DFT (PBEsol) run on TaMoC2 in P-6m2, Nb substituting for Ta, 1 in 9 finished: D(E) averaged from about 0.4 eV below to about 0.4 eV above E_F = 0.476 states/eV per atom
DFT (PBE) run on Sc3In2N5 in No. 12 finished: directionally averaged hole effective mass (harmonic mean) = 0.498 m_0
DFT-LDA run on ZrMoSe2Te2 in Pm, neutral Se-on-Te antisite (3-fold site), 24-atom cell finished: D(E) averaged from about 0.4 eV below to about 0.4 eV above E_F = 0.491 states/eV per atom
DFT (PBE) run on TiVMo2S8 in P-1 finished: calculated E_gap = 0.0 eV
DFT (PBE) run on Ta3Ga2 (100) surface in No. 127, 3.4 Å thick film finished: D(E) averaged from about 0.2 eV below to about 0.2 eV above E_F = 0.985 states/eV per atom
MACE-MPA-0 (machine-learned potential) run on HfZrGe2O8 in Pm finished: Debye temperature (elastic) = 383.9 K
PBE+D3(BJ) run on MoSe2 in No. 194, with -3% equibiaxial strain applied parallel to (0001) finished: calculated largest eigenvalue gap in the neighborhood of the Fermi level = 0.823 eV, calculated HOMO-LUMO gap = 0.823 eV; vs measured: unstrained MoSe2 (2H, P63/mmc): band gap = 1.1 eV (indirect)
PET-OMat-S (machine-learned potential) run on CdHgTe2 in P3m1, neutral Hg-on-Cd antisite, 36-atom cell, from the pure elements finished: energy of formation = 0.6 eV
PET-OMat-S (machine-learned potential) run on VWMo2Si8 in No. 119, neutral Si vacancy (next to 2 Mo, 5 Si, 2 V and 1 W), 24-atom supercell, referenced to the pure elements finished: energy of formation = 2.7 eV
WC run on TlAlPAs (11-20) surface in No. 156, 12.3 Å thick film finished: E_vac − E_CBM = 4.2 eV
PW91 run on SnSi2Ge in No. 42 finished: enthalpy of formation = 0.2 eV atom⁻¹
DFT-LDA run on W3MoS7Te in Cm, sheet, 1 layer finished: average electron effective mass = 0.40 m_0
PBE0 run on CdHg2Zn2Te5 in No. 8, neutral Te vacancy (next to 2 Hg and 2 Zn), supercell of 30 atoms finished: calculated largest eigenvalue gap in the neighborhood of the Fermi level = 2.467 eV, calculated HOMO-LUMO gap = 2.467 eV
DFT (PBE) run on BaSrF4 (11-20) surface in No. 166, 8.6 Å thick film finished: avg. NN distance r_NN = 2.507 angstrom, film thickness t from the outermost nuclear positions = 6.501 angstrom, closest atom–atom distance = 2.429 angstrom
LDA (VWN) run on rock-salt MgO (110) surface, 10.5 Å thick film finished: calculated E_gap = 2.0 eV; vs measured: bulk MgO (Fm-3m): band gap = 7.8 eV
PBE+D3(BJ) run on W2SSe3 in No. 187, neutral Se vacancy (site 1 of 3), 36-atom supercell, referenced to the pure elements finished: energy of formation = 3.0 eV